Measurements on LaAl2Ge2 (P-3m1) find a volume of 22.43 Å³/atom (diffraction). Calculations on LaAl2Ge2 (P-3m1) with r²SCAN yield a volume of 22.5 Å³/atom.
With r2SCAN+rVV10, we obtain for LiSn3 (Pm-3m) a volume of 24.2 Å³/atom.